DFT results

[r2SCAN meta-GGA] Al4ZrGeS10 (space group Amm2), -0.5% biaxial strain in the (100) plane: hole effective mass mh* harmonically averaged over directions = 0.570 m0, ΔE vs. the undeformed cell = 0.486 meV atom⁻¹, average in-plane normal stress (+ tensile, − compressive) = -0.679 GPa
[vdW-DF2] TaPtSe4 (space group P-3m1, #164), P-3m1 ordering, 0% unlike pairs: D(E) averaged from about 0.4 eV below to about 0.4 eV above EF = 0.329 states/eV per atom
[PET-OMat-S (machine-learned potential)] Rh2CoNiAl4 (space group R-3m, #166): formation enthalpy = -0.8 eV atom⁻¹
[SCAN] MgZn5Se2Te4 (space group P3m1, #156): me* = 0.13 m0
[DFT (PBEsol)] Y3RuSn3Ge2 (space group P-62m, #189), -1.5% strain applied along the [1-100] axis: mean atomic volume = 22 Å3/atom
[r2SCAN meta-GGA] Mg2Ni3O8 (space group C2/m, #12): formation enthalpy = -1.6 eV atom⁻¹
[DFT (PBEsol)] PtAg2Sn4 (space group C2/m, #12): mean atomic volume = 22 Å3/atom
[DFT-LDA] Y2Ga2Ge2N (space group I4/mmm, #139): D(E) averaged from about 0.2 eV below to about 0.2 eV above EF = 0.396 states/eV per atom
[OFR2] Bi2Sc2O (space group P4/mmm, #123), under 8 GPa pressure: mean atomic volume = 20 Å3/atom
[rev-vdW-DF2] Ga3AlSe3S (space group P3m1, #156), under 1.5 GPa pressure: strong-absorption onset (α = 10 μm⁻¹) = 2.711 eV, reflectance at 589 nm = 29.17 %, refractive index n (λ = 589 nm) = 3.346, Im(ñ) at 589 nm = 0.081, refractive index n (λ = 193 nm) = 1.958, Im(ñ) at 193 nm = 2.395
[HSE06 hybrid DFT] ZnAl2O4 spinel (space group Fd-3m), +2.4% biaxial strain in the (111) plane: a-axis length = 8.188 angstrom, calculated density = 4.441 g cm⁻³, mean nearest-neighbor separation = 1.934 angstrom, shortest Al–neighbor distance in the first coordination shell = 1.926 angstrom, longest Al bond length in the first coordination shell = 1.948 angstrom, (111) out-of-plane strain = -1.276 %; vs experiment: unstrained ZnAl2O4 (gahnite, cubic spinel, Fd-3m): density 4.6 g/cm³ (mineral, specific gravity); unstrained ZnAl2O4 (spinel, Fd-3m): a = 8.087 Å (quenched from 1473 K, X-ray diffraction)
[HSE06 hybrid DFT] In2GeS (space group Pmn21): calculated Eg = 0.0 eV
[r²SCAN+D3(BJ)] C28H20N2O4 (space group C2/c, #15), under 1.5 GPa pressure: mean atomic volume = 9 Å3/atom; vs experiment: C28H20N2O4 (C2/c) at ambient pressure: volume 9.51 Å³/atom (123 K, diffraction)
[DFT-LDA] Sc2V2SiGe (space group I4mm, #107): calculated Eg = 0.0 eV
[HSE06 hybrid DFT] EuCa2Sn4 (space group Immm, #71): calculated Eg = 0.0 eV
[r2SCAN meta-GGA] TaCoAl5 (space group P4/mmm, #123): formation enthalpy = -0.3 eV atom⁻¹
[DFT (PBEsol)] Ba5Hf4Se13 (space group I4/mmm), on the lattice of Ba5Hf4S13: calculated Eg = 0.0 eV
[PET-OMAD-S+D3(BJ) (machine-learned potential)] Rh8Al5Ga3 (space group P1), P1 order with 50% unlike pairs: mean atomic volume = 13 Å3/atom
[N12-SX] CsOsBr6 (space group R-3m, #166): maximum spin magnetic moment on a single atom = 2.203 μ_B
[HSE06 hybrid DFT] lead zirconate (space group R-3c, #167), under +3% shear between [1-100] and [0001]: calculated Eg = 3.5 eV
[SCAN+rVV10] Ti2Rh4Ni2B (space group I4/mmm, #139), +2% strain applied along the [110] axis: D(E) averaged from about 0.2 eV below to about 0.2 eV above EF = 0.648 states/eV per atom
[GAM] C3H3BrN2O3 (space group P21/m, #11): calculated Eg = 3.2 eV
[DFT (PBEsol)] BaSrAu4Sn4 (space group P4mm): calculated density = 9.869 g cm⁻³, mean nearest-neighbor separation = 2.894 angstrom, a-axis length = 4.705 angstrom, c-axis length = 11.31 angstrom, Ba-site bond length averaged over the 17 nearest neighbours = 3.681 angstrom
[r2SCAN meta-GGA] Ba6Tc2N6O (space group R-3, #148): mean atomic volume = 22 Å3/atom
[MACE-MPA-0 (machine-learned potential)] Sn2SiSe3S (space group Cm, #8), Cm ordering, 33% unlike pairs: formation enthalpy = -0.4 eV atom⁻¹
[PET-OMat-S (machine-learned potential)] palladium monotelluride (space group Fm-3m, #225), (001)-plane biaxial strain: +0.5%: ΔE vs. the undeformed cell = 0.765 meV atom⁻¹, average in-plane normal stress (+ tensile, − compressive) = 1.069 GPa
[r2SCAN meta-GGA] V6AgAu (space group Pm-3, #200): D(E) averaged from about 0.2 eV below to about 0.2 eV above EF = 1.573 states/eV per atom
[SOGGA11] wurtzite ZnSe (space group P63mc): me* = 0.14 m0; vs experiment: ZnSe (F-43m): electron mass 0.147 m_e (single crystal, polaron mass, two-photon magnetoabsorption)
[vdW-DF-C09] CaHgGe (space group P4/nmm, #129) (remark: doubtful: it includes the strain energy of another functional's geometry): formation enthalpy = -0.6 eV atom⁻¹
[HSE06 hybrid DFT] Fr2PtF6 (space group Fm-3m), on the lattice of Fr2NiF6: strong-absorption onset (α = 10 μm⁻¹) = 7.202 eV, reflectance at 589 nm = 4.682 %, refractive index n (λ = 589 nm) = 1.552, Im(ñ) at 589 nm = 0.000, refractive index n (λ = 193 nm) = 1.800, Im(ñ) at 193 nm = 0.000
[r2SCAN meta-GGA] SrScS2 (space group R-3m): mean atomic volume = 22 Å3/atom
[r²SCAN+rVV10] SnNi2SeS2 (space group C2/m): mean atomic volume = 17 Å3/atom